Task: estimate the DFT-r2SCAN result for MnGa2Si3 in Cmmm.
Answer: largest atomic moment 3.58 μB, magnetisation 0.02 T, size of the spin polarisation at Fermi level 13 % and lead of parallel spins over the best other order -26 meV per magnetic atom

Q: What does r2SCAN+U give for Li5Fe2AlO8 in C2, no. 5?
A: The formation energy is -2.15 eV/atom.

Q: What does DFT-r2SCAN give for SrZr3CS5 in P-1, no. 2?
A: The formation energy is -1.72 eV/atom.

Q: What does DFT-r2SCAN give for VCr3Ni3 in Pm, no. 6 (NM calculation)?
A: The volume is 11.1 Å³/atom.

Task: estimate the r2SCAN+U result for V4O7 in P-1.
Answer: density 4.69 g/cm³ and energy above competing phases -1 meV/atom

Q: What does GW (G0W0@r2SCAN) give for LiSi2N3 in Cmc21?
A: The computed band gap is 7.44 eV.
When it is measured, the optical gap is 6.4 eV (the energy of exciton creation, at an unstated temperature, by diffuse reflectance).

Task: estimate the DFT-HSE06 result for Sb4B19O2N17Br5F in P1, no. 1.
Answer: computed band gap 1.43 eV

Q: What does DFT-r2SCAN give for ScFe2GeC in Cmcm, no. 63?
A: The formation energy is -0.31 eV/atom.

Task: estimate the DFT-r2SCAN result for Zr2VMo5N3 in P4/mmm, no. 123.
Answer: bulk modulus 258 GPa

Task: estimate the DFT-r2SCAN result for CoGaB in Pmma.
Answer: formation energy -0.14 eV/atom

Task: estimate the r2SCAN+rVV10 result for HfInBiSe in Cm, no. 8.
Answer: density 9.55 g/cm³, energy above competing phases 43 meV/atom, cohesive energy 4.31 eV/atom and states at Fermi level 0.19 per eV per atom

Task: estimate the DFT-r2SCAN result for a B3O3N(01-12) slab in R32, no. 155.
Answer: surface energy 0.61 J/m2

Task: estimate the DFT-r2SCAN result for Ba3Zn2Sc2As2O5 in I4/mmm, no. 139.
Answer: formation energy -2.55 eV/atom

Task: estimate the DFT-r2SCAN result for YMn3AlB in Amm2, no. 38.
Answer: volume 15.1 Å³/atom

Q: What does r2SCAN+rVV10 give for Nb2Sb2O7 in C2/c (no spin)?
A: The density is 5.73 g/cm³ and the cohesive energy is 5.81 eV/atom.

Task: estimate the the learned potential PET-OMATPES, at its own relaxed structure and not DFT's result for CoWN2 in P63/mmc.
Answer: volume in a learned potential, at its own relaxed structure 9.79 Å³ per atom, formation energy in a learned potential, at its own relaxed structures -0.308 eV per atom and energy above rivals in a learned potential, at its own relaxed structures 5 meV per atom

Q: What does r2SCAN+rVV10 give for SnSe5 in C2/m, no. 12?
A: The formation energy is -0.12 eV/atom.

Task: estimate the DFT-r2SCAN result for a Bi3RhZrIr3O14(11-20) slab in R-3m, no. 166.
Answer: surface energy 1.23 J/m2

Q: What does r2SCAN+rVV10 give for Pt2In2Te5 in P-3, no. 147?
A: The formation energy is -0.41 eV/atom.

Q: What does DFT-r2SCAN give for Cu5In3 in Pm, no. 6?
A: The density is 8.75 g/cm³, the cohesive energy is 3.30 eV/atom and the states at Fermi level is 0.261 per eV per atom.

Task: estimate the r2SCAN+rVV10 result for Pt2Ga2Te5 in P-3m1, no. 164 (NM calculation).
Answer: volume 26.8 Å³/atom

Task: estimate the DFT-r2SCAN result for Ti5W3In2 in Cmmm, no. 65.
Answer: density 9.90 g/cm³, energy above competing phases 33 meV/atom, cohesive energy 5.37 eV/atom and states at Fermi level 0.65 per eV per atom

Task: estimate the the learned potential PET-OMATPES, at its own relaxed structure and not DFT's result for Mn2SnSiO6 in Pnma.
Answer: volume in a learned potential, at its own relaxed structure 12.39 Å³ per atom, formation energy in a learned potential, at its own relaxed structures -2.156 eV per atom and energy above rivals in a learned potential, at its own relaxed structures 107 meV per atom

Q: What does r2SCAN+rVV10 give for HfZrSnO5 in P21/c?
A: The density is 7.13 g/cm³, the energy above competing phases is 35 meV/atom and the cohesive energy is 7.00 eV/atom.